At the EAM (force field) level, rhombohedral PdPt3 (#166) (remark: without LO-TO splitting) shows a highest optical phonon frequency at Γ of 184 cm-1. At the Stillinger-Weber (force field) level, monoclinic ordered HgSe0.4Te0.6 (#8) (remark: without LO-TO splitting) shows a highest optical phonon frequency at Γ of 206 cm-1. According to PBEsol, trigonal MgN2Si (#156) (lattice fixed to that of MgGeN2) (remark: without LO-TO splitting) has a highest optical phonon frequency at Γ of 979 cm-1. Experiment gives unstrained MgN2Si (wurtzite-derived orthorhombic, Pna21) a highest zone-centre phonon of 1026 cm⁻¹ (powder, Raman). According to PBEsol, tetragonal Mo2Ta (#139) (remark: without LO-TO splitting) has a highest optical phonon frequency at Γ of 276 cm-1. At the MACE-MPA-0 (machine-learned potential) level, tetragonal Co6PbSb (#123) (remark: without LO-TO splitting) shows a highest optical phonon frequency at Γ of 200 cm-1. At the PET-OMat-S (machine-learned potential) level, trigonal ordered Cd0.5Hg0.5S0.5Te0.5 (#156) (remark: without LO-TO splitting) shows a highest optical phonon frequency at Γ of 241 cm-1. At the PET-OMat-S (machine-learned potential) level, orthorhombic C4Cr3Fe (#47) (remark: without LO-TO splitting) shows a highest optical phonon frequency at Γ of 688 cm-1. According to MACE-MPA-0 (machine-learned potential), wurtzite InN (under biaxial strain of -2.4% in the (11-20) plane) (remark: without LO-TO splitting) has a highest optical phonon frequency at Γ of 561 cm-1. Experiment gives InN (F-43m) a highest zone-centre phonon of 457 cm⁻¹ (film, Raman scattering). According to PET-OMat-S (machine-learned potential), rhombohedral Al2FeO6Ru (#146) (remark: without LO-TO splitting) has a highest optical phonon frequency at Γ of 649 cm-1. At the rVV10 level, tetragonal GeO2Zn (#129) (remark: without LO-TO splitting) shows a highest optical phonon frequency at Γ of 573 cm-1. At the SevenNet-l3i5 (machine-learned potential) level, rhombohedral CoCu2Ni2 (#160) (remark: without LO-TO splitting) shows a highest optical phonon frequency at Γ of 312 cm-1. According to Stillinger-Weber (force field), trigonal ordered HgS0.125Se0.5Te0.375 (#156) (remark: without LO-TO splitting) has a highest optical phonon frequency at Γ of 324 cm-1.